BaCaPd2O5 (Cmc21)
functional: r2SCAN
calculated direct gap Eg^dir: 0.74 eV

Li5MgSbTe2 (P-3m1)
functional: HSE06
calculated E_gap: 2.01 eV

Sr2LaSi (P42/n)
functional: r2SCAN
E_f: -0.33 eV/atom

ScOsO4 (I41md)
functional: HSE06
calculated E_gap: 1.65 eV

K2Pt3TiCl12 (P-1)
functional: HSE06
calculated E_gap: 2.61 eV

LiMnMoO4F (Cc)
functional: r2SCAN
bulk modulus B: 41 GPa

Na6Li2Co5MnW6O28 (Cm), transition: Curie
functional: HSE06 fit to orders
HSE06 Weiss constant from a fit to ordered spin states: -146 K

sulfur (S) (I41/acd)
functional: r2SCAN+D4
volume per atom: 26.4 Å³/atom
lab value: S (Fddd): volume 25.76 Å³/atom (298 K, diffraction)

CuPtMo2S6 (C2/m)
functional: r2SCAN+rVV10
remark: the magnetic order is undecided
largest atom-resolved magnetic moment: 0.34 μ_B
net magnetization: 0.00 T
magnitude of the spin polarisation of the Fermi-level density of states: 0.00 %
ferromagnetic stabilization energy relative to the lowest competing magnetic order: -3 meV per magnetic atom

CoNb2N3 (P-62m), dilute-limit Ta incorporation
functional: r2SCAN
Co-site substitutional solution enthalpy of Ta: -1.75 eV
heat of solution of tantalum on the cobalt sublattice at the solubility limit: 1.51 eV
change in supercell volume on replacing one cobalt atom with tantalum: 4.1 Å3

vanadium(III) oxyfluoride (VOF) (P-1)
functional: derived from the RPA on the spins' coupling (on r2SCAN+U's orbitals)
RPA energy of the ferromagnetic state relative to the most stable antiparallel order: 60 meV per magnetic atom

Sc4Si3 (I-43d)
functional: r2SCAN
crystallographic density Dx: 3.19 g/cc
energy relative to competing phases: 63 meV/atom
atomization energy per atom: 5.07 eV/atom
density of states at the Fermi level: 0.13 per eV per atom

LiCuIn2Te4 (I-4)
functional: r2SCAN+rVV10
remark: the crystal is unstable
energy release (−ΔE) on reactive uptake of O2: 5.06 eV per molecule

Pr2Co2Al (C2/c)
functional: r2SCAN
remark: 4f moments left out
magnetization M: 0.00 μ_B/atom

NiAl3Ge3 (P-3m1)
functional: r2SCAN
E_f: -0.13 eV/atom

ZrFeSn2 (Pbam)
functional: r2SCAN
E_f: -0.24 eV/atom

aluminum orthoborate (AlBO3) (Cc)
functional: r2SCAN
crystallographic density Dx: 3.66 g/cc
energy relative to competing phases: 80 meV/atom
atomization energy per atom: 6.54 eV/atom

Cu3Si2Bi3 (Pm)
functional: r2SCAN+rVV10
crystallographic density Dx: 8.47 g/cc
atomization energy per atom: 3.65 eV/atom
density of states at the Fermi level: 0.275 per eV per atom

NiFe2SiO6 (C2/m)
functional: r2SCAN+U
volume per atom: 10.2 Å³/atom

Ta3Pt5Sb5 (C2)
functional: HSE06
calculated direct gap Eg^dir: 1.52 eV

BiAl3Te3(021) surface (Cm)
functional: r2SCAN+rVV10
remark: may be polar
surface energy: 0.58 J/m²

V2SnC MAX phase
functional: PBEsol
E_f: -0.42 eV/atom

Hf4S5 (Cm), NM calculation
functional: r2SCAN+rVV10
E_f: -1.76 eV/atom

YPaFe4 (F-43m)
functional: r2SCAN
shear elastic modulus: 37 GPa
Young's modulus E: 100 GPa